Simulation summary

Formula	Symmetry	Case	Theory	Theoretical band gap [eV]	experimental value
CsY₂AsS₂	#164	-	HSE06	1.27	-
Hf₂SnS₅	#12	NSP calculation	PBE	0.52	-
Cs₂NaLuH₆	#225	-	PBE	3.05	-
GdMoC2	Pnma	-	LDA	0.00	-
Cs₃PtO₃I	#176	-	r2SCAN	2.02	-
magnesium ferrite	#63	-	r2SCAN+rVV10	0.80	-
SrCaIn₄P₄	#164	-	HSEsol	1.12	-
NbTeBr₃	#2	-	r2SCAN+rVV10	1.02	-
Rb₂Co₂O₅	#43	-	r2SCAN+U	1.61	-
dilithium carbonate	#5	-	HSE06	6.71	Li2CO3 (C2/c): optical gap 7.5 eV (roughly, between 7.1 and 7.6 eV by the onset's assumed shape, at 295 K, by reflection electron energy loss spectroscopy)
NiMnS₂	#26	-	r2SCAN	0.00	-
strontium nickelate	#62	-	r2SCAN+U	1.97	-